First-principles data

Ca2SnGeTe4 in Cm was studied in r2SCAN, where its mean atomic volume equals 32.1 Å³ per atom.
Within r2SCAN, the (0001) surface of Ta<sub>2</sub>VMn<sub>3</sub> intermetallic in P-3m1, #164 (spin-unpolarized) is found to have a surface formation energy of 3.48 J/m².
Within r2SCAN+U, nickel scandium oxide (NiScO<sub>3</sub>) in R3, #146 is found to have a mean atomic volume of 10.2 Å³ per atom.
B1 Ni4 Si1 in Pnma, #62 was studied in r2SCAN, harmonic, where its lowest Γ-point optical phonon frequency (r2SCAN, negative if imaginary) equals 74 cm^-1, its max. phonon frequency at q = 0 (r2SCAN, without NAC) equals 566 cm^-1, its lowest cell-doubling phonon frequency (r2SCAN, negative if imaginary) equals 41 cm^-1, its largest-magnitude imaginary frequency in the r2SCAN phonon spectrum (shown as negative, 0 if none) equals 0 cm^-1, its upper limit of the r2SCAN phonon spectrum equals 632 cm^-1 and its avg. phonon freq. (DFT, r2SCAN) equals 267 cm^-1.
Within r2SCAN, cadmium hafnium fluoride (CdHfF<sub>6</sub>) in Fm-3m, #225 is found to have a ΔH<sub>f</sub> of -3.48 eV per atom.
yttrium gallium carbide (YGaC) in Cmcm, #63 was studied in vdW-DF-cx, where its theoretical VBM–CBM gap equals 0.00 eV.
antiperovskite Ca<sub>3</sub>SnO was studied in G₀W₀@r2SCAN, where its electron energy at the onset of rapid impact ionization from G0W0 equals 4.6 eV, its theoretical G0W0 quasiparticle gap used in the ionisation rate calculation equals 0.70 eV, its G0W0 onset of fast hole-initiated impact ionisation equals 7.0 eV and its hot-electron lifetime 15 eV above the conduction band edge (G0W0) equals 0.31 fs.
P1 Si1 Tc1 W1 in Pmm2, #25 was studied in r2SCAN, where its magnetic moment per atom equals 0.00 μ_B/atom.
Within r2SCAN, magnesium tin oxide (Mg<sub>2</sub>SnO<sub>4</sub>) in Cmmm, #65 is found to have a theoretical VBM–CBM gap of 3.79 eV.
SrCuF4 in I4/mcm was studied in Boltzmann equation in the hybrid HSE06 (remark: without scattering by spins), where its κ<sub>lat</sub> anisotropy (most conductive over least conductive direction) at T = 300 K in HSE06 equals 1, its smallest eigenvalue of the HSE06 κ<sub>l</sub> tensor at 300 K equals 3.49 W m⁻¹ K⁻¹ and its HSE06-BTE ⟨κ<sub>l</sub>⟩ at 300 K equals 3.54 W m⁻¹ K⁻¹.
Within Boltzmann equation in PET-MAD, on a structure that the potential relaxed and DFT didn't, silver bismuth telluride (AgBiTe<sub>2</sub>) in P-42<sub>1</sub>m, #113 (temperature: 300) is found to have a MLIP-BTE average phonon linewidth normalized by frequency at 300 K of 8.54 %.
Ag2 Ga2 Se1 Te3 in C2, #5 was studied in r2SCAN+rVV10, where its magnetic moment per atom equals 0.00 μ_B/atom.
Ag1 S2 Sb1 in Cm, #8 was studied in HSE06, where its theoretical E<sub>g</sub> (direct) equals 1.71 eV, its theoretical E<sub>g</sub>^SOC equals 0.80 eV, its density equals 5.19 g/cm^3 and its E<sub>compound</sub> − E<sub>competing</sub> phases equals 75 meV per atom. Experiment gives Ag1 S2 Sb1 (miargyrite, C2/c) a density of 5.19 g/cm³. Experiment gives Ag1 S2 Sb1 (miargyrite, monoclinic, Cc) a band gap of 1.72 eV (powder, diffuse reflectance spectroscopy).
Mg2 Na1 O12 Pb2 V3 in I4<sub>1</sub>/acd, #142 was studied in r2SCAN+U, where its magnetic moment per atom equals 0.00 μ_B/atom.
zinc cobalt sulfide (Zn<sub>3</sub>CoS<sub>4</sub>) in I-42m, #121 (temperature: 300) was studied in Boltzmann equation in r2SCAN, where its mean relative phonon linewidth at 300 K (BTE, r2SCAN) equals 1.66 % and its relative coherence contribution to the lattice thermal conductivity at 300 K (BTE, r2SCAN) equals 0.54 %.
Within r2SCAN+U, hübnerite (MnWO4) is found to have a theoretical VBM–CBM gap of 2.58 eV.
Cd1 Cs2 Ge1 Se4 in I-42m, #121 was studied in HSE06, where its theoretical VBM–CBM gap equals 2.79 eV.
Zn2SbAs in Pca21 (temperature: 600, bands: hse06, carriers: holes, doping: 19) was studied in phonons at Γ and the response to a field (r2SCAN+rVV10), where its DC dielectric constant specified in the AMSET settings equals 25.5 and its effective polar optical phonon energy equals 18 meV.
Within Meep, on r2SCAN with the gap of HSE06, zinc-blende MnTe is found to have a WGP ER (λ = 193 nm) of 36.2 dB and an optical transmission through the wire-grid polarizer (WGP) at 193 nm of 25 %.
strontium calcium yttrium oxide (Sr<sub>6</sub>Ca<sub>2</sub>YO<sub>9</sub>) in P-31m, #162 was studied in r2SCAN+rVV10, where its K<sub>0</sub> equals 108 GPa.
Within r2SCAN, terbium zirconium sulfide (Tb<sub>3</sub>ZrS<sub>6</sub>) in Pnnm, #58 is found to have a density of 5.97 g/cm^3, an E<sub>compound</sub> − E<sub>competing</sub> phases of 18 meV per atom and a density of states at the Fermi level of 0.25 per eV per atom.
silver telluride (AgTe<sub>4</sub>) in C2, #5 was studied in HSE06, where its theoretical E<sub>g</sub> (direct) equals 0.84 eV.
Within r2SCAN, As5 B3 Mo1 in P3m1, #156 is found to have a density of 6.03 g/cm^3, a crystal binding energy relative to isolated atoms of 4.41 eV per atom and a density of states at the Fermi level of 0.052 per eV per atom.
The (11-20) surface of Al1 As1 Cd1 Ge3 S1 Si3 in R3m, #160 was studied in r2SCAN, where its work function φ equals 4.64 eV.
Within r2SCAN, gadolinium niobium oxide (GdNbO<sub>3</sub>) in Pca2<sub>1</sub>, #29 is found to have a magnetic moment per atom of 0.00 μ_B/atom.
Nb2VO4 in Pnnm was studied in r2SCAN+U, where its largest atomic magnetic moment equals 2.21 μB, its magnetization equals 0.00 T and its ferromagnetic stabilization energy relative to the lowest competing magnetic order equals -130 meV per magnetic atom.
Within vdW-DF-cx, bismuth indium telluride (Bi<sub>2</sub>In<sub>2</sub>Te<sub>5</sub>) in P-3m1, #164 is found to have a mean atomic volume of 31.9 Å³ per atom.
Within r2SCAN+rVV10, magnesium telluride (MgTe) in P6<sub>3</sub>/mmc, #194 is found to have a ΔH<sub>f</sub> of -1.00 eV per atom. Experiment gives MgTe (P63mc) a formation enthalpy of -208 kJ/mol (powder, tabulated experimental enthalpy).
lanthanum scandium gallium oxide (La<sub>3</sub>Sc<sub>2</sub>Ga<sub>3</sub>O<sub>12</sub>) in Ia-3d, #230 was studied in r2SCAN, where its mean atomic volume equals 13.3 Å³ per atom.
Bi1 Ir1 Ru1 Se2 Te1 in Pc, #7 was studied in optB86b-vdW, where its magnetic moment per atom equals 0.00 μ_B/atom.
C3 Si2 Ti1 in R3m, #160 was studied in HSE06, where its theoretical E<sub>g</sub> (direct) equals 2.55 eV, its density equals 3.71 g/cm^3 and its E<sub>compound</sub> − E<sub>competing</sub> phases equals 289 meV per atom.
BaB<sub>3</sub>C<sub>12</sub>N<sub>3</sub>H in P-6, #174 was studied in r2SCAN, where its ΔH<sub>f</sub> equals -0.49 eV per atom.